First-principles data

Compound; Space group; System; experimental value; Method; Calculated VBM–CBM gap [eV]
Y2W2O7; R3m, No. 160; -; -; HSE06; 0.15
Zn3Ta2O8; C2/c, No. 15; -; band gap 4.5 eV (powder, UV-Vis diffuse reflectance); an optimally tuned hybrid with spin-orbit coupling; 6.21
CsPO2NH; R-3, No. 148; -; -; r2SCAN; 5.83
Ca4Ru6O19; I23, No. 197; no spin; -; r2SCAN; 0.00
HgThN; P4/nmm, No. 129; -; -; r2SCAN; 0.00
Ag16CdIn14TeSe16S16; C2, No. 5; no spin; -; HSEsol; 1.29
Cs4ZnP2; R-3m, No. 166; -; -; G0W0 with spin-orbit coupling; 1.85
Hg2MoO3(SeO3); Pbcm, No. 57; -; -; DD-r2SCANH with spin-orbit coupling; 3.63
Sb2TeSe2; R-3m, No. 166; -; -; HSE06; 0.73
Sc3PS2; Immm, No. 71; -; -; r2SCAN; 0.00
Ag5BiO4; P21/c, No. 14; -; -; HSE06; 2.59
Ti4Rh3; I4/mmm, No. 139; -; -; r2SCAN; 0.00
AgCuAl2Te4; I-4; -; -; an optimally tuned hybrid with spin-orbit coupling; 2.31
ordered CuGaTe1.5S0.5; C2, No. 5; -; -; an optimally tuned hybrid with spin-orbit coupling; 1.49
CoSi31B16P16; C2, No. 5; -; -; r2SCANh; 0.51
Ag2MgGeSe4; Pc, No. 7; -; -; r2SCAN+rVV10; 1.15
CsNaSi2O5; Pna21; -; -; HSE06; 6.34
Li2Zn2Mo2O9; P-3c1, No. 165; -; -; HSE06; 3.74
YOsB2; Pnma, No. 62; -; band gap 0 eV (B2LuRu type, a metal, no gap); r2SCAN; 0.00
Na2AlRhO4; C2/m, No. 12; -; -; HSE06; 3.68
Co8RuGe8Te7; P1, No. 1; -; -; r2SCANh; 0.85
K3In2Te4; Pnnm; -; -; r2SCAN; 0.00
Ca2LaZn; C2/m, No. 12; -; -; r2SCAN+rVV10; 0.00
Rb2SbBr5; Pnma, No. 62; -; -; HSE06; 2.88